We ran PET-OMAD-S (machine-learned potential) on monoclinic Hf$_{4}$CN$_{3}$ [C2/m] and found that its cell volume per atom is 11.6 A^3/atom. When a sheet of tin carbide is calculated with PBE, the valence band maximum below the vacuum level is 4.58 eV. When monoclinic ZnCd$_{3}$TeSe$_{2}$S [Cm] is calculated with r2SCAN, the hole effective mass (harmonic mean over directions) is 0.265 m0 and the mixing energy relative to Zn$_{4}$TeSe$_{2}$S and Cd$_{4}$TeSe$_{2}$S in the P$\bar{4}$2m structure is 8.362 meV atom⁻¹. In experiments on undoped CuGaS1.5Se0.5 (alloy, I-42d), the optical gap is 2.14 eV (temperature not clearly stated, probably 77 K, absorption). We ran PBE on a neutral copper antisite on the gallium site in monoclinic Cu$_{2}$Ga$_{2}$S$_{3}$Se [C2] (32-atom host supercell) and found that its theoretical largest eigenvalue gap in the neighborhood of the Fermi level is 0.637 eV and its theoretical E$_{gap}$ (HOMO-LUMO) is 0.000 eV. We ran HSE06 on the (11-20) surface of Al5P3N2 [R3m] (3.6 Å film) and found that its electron affinity χ is 3.29 eV. When a neutral Si-on-Co antisite in fluorite-type CoSi2 [Fm-3m] (24-atom cell) is calculated with r2SCAN, the DOS near E$_{F}$ (about ±0.4 eV) is 0.234 states/eV per atom. We ran HSE06@PBE on the monoclinic LiSbSe$_{2}$ (010) surface [P2$_{1}$/m] (film 17.2 angstroms in thickness) (remark: doubtful: the step to a band edge, which was taken from another method's bands, may not hold here) and found that its theoretical lowest direct bandgap is 0.737 eV. We ran PBEsol on a neutral Sb-on-In antisite in Ag5InSnSb [Pmm2] (32-atom cell) and found that its average outward breathing displacement of the defect's nearest neighbours is 0.039 angstrom and its maximum host-atom displacement Δr$_{max}$ is 0.098 angstrom. Measurements on Al0.5Ga0.5N (alloy, P63mc) find an electronic permittivity of 4.4 (film, in the basal plane, infrared ellipsometry). When orthorhombic gallium aluminum nitride (GaAlN$_{2}$) [Pmn2$_{1}$] is calculated with PBEsol, the direction-averaged optical dielectric constant is 5.130 and the static refractive index n(0) averaged over directions is 2.265. We ran rVV10 on vanadium at the tungsten position (site 2 of 2) in orthorhombic tungsten molybdenum oxide (W$_{3}$MoO$_{12}$) [Pmm2] (1/6 substitution) (remark: doubtful: it includes the strain energy of another functional's geometry) and found that its energy of substitution is 1.66 eV. When a neutral hydrogen interstitial in rocksalt hafnium monocarbide (hafnium-rich, 32 atoms/cell) is calculated with PET-OMat-S (machine-learned potential), the ΔE$_{f}$ is 0.69 eV. When TiNbMn4 [P63mc] is calculated with PET-OMat-S (machine-learned potential), the enthalpy of formation is -0.26 eV/atom. We ran MACE-MPA-0+D3(BJ) (machine-learned potential) on ZrV2O6H2 [P-3m1] (remark: doubtful: it relaxed to a cell whose proportions differ from the given one's by over 8%; without LO-TO splitting) and found that its maximum zone-center phonon frequency (no LO-TO splitting) is 1847 cm^-1. We ran PBEsol on the tetragonal Fe-Co-Ni compound Fe$_{2}$CoNi (110) surface [P4/mmm] (film 6.1 angstroms in thickness) (remark: doubtful: the cell's symmetry or starting geometry may have kept it from a lower structure) and found that its surface formation energy is 2.29 J m⁻². When a sheet of CdI2-type H$_{2}$ZnO$_{2}$ (layer count 1) is calculated with PBE+D3(BJ), the theoretical lowest direct bandgap is 2.323 eV. We ran MACE-MPA-0 (machine-learned potential) on bismuth at the cadmium position in tetragonal cadmium zinc sulfide (CdZnS$_{2}$) [P$\bar{4}$m2] (-1.5% biaxial strain in the (001) plane, 1/8 doping) and found that its energy of substitution is 1.91 eV. We ran PBEsol on rhombohedral scandium aluminum bismuth oxide (Sc$_{2}$AlBiO$_{6}$) [R3] and found that its crystal density is 6.093 g/cm^3, its mean distance to the closest neighbouring atom is 2.004 angstrom, its a-axis length is 5.345 angstrom, its lattice parameter c is 13.94 angstrom, its average bond length from Sc to its 6 closest atoms is 2.124 angstrom and its average bond length from Al to its 6 closest atoms is 1.939 angstrom. When La4BiSb [I4mm] is calculated with PBE (remark: without LO-TO splitting), the maximum zone-center phonon frequency (no LO-TO splitting) is 124 cm^-1. We ran PET-OMat-S (machine-learned potential) on trigonal InGaAsSb [P3m1] and found that its cell volume per atom is 30.2 A^3/atom. We ran PBEsol on vanadium at the silicon position (site 2 of 2) in kyanite (Al$_{2}$SiO$_{5}$) (1/4 substitution) and found that its energy of substitution is 2.42 eV. We ran PBE+D3(BJ) on antimony at the selenium position (next to 3 Ga) in trigonal TlGaSSe [P3m1] (1/8 substitution) and found that its a-axis length is 3.918 angstrom, its lattice parameter c is 15.66 angstrom, its mean dopant-site bond length (CN = 3) is 2.610 angstrom and its lattice volume change on a per-atom basis is 0.385 %. We ran rSCAN on aluminum at the gallium position (site 1 of 2) in trigonal indium gallium nitride (In$_{2}$GaN$_{3}$) [P3m1] (1/6 substitution) and found that its theoretical largest eigenvalue gap in the neighborhood of the Fermi level is 0.331 eV and its theoretical E$_{gap}$ (HOMO-LUMO) is 0.331 eV. We ran PBE on a (001) film of cesium iodide (about 8 Å thick, with rubidium in place of the outermost cesium) and found that its valence band maximum below the vacuum level is 5.62 eV. We ran r2SCAN on rhombohedral aluminum indium oxide (AlInO$_{3}$) [R3c] and found that its hole effective mass (harmonic mean over directions) is 2.822 m0.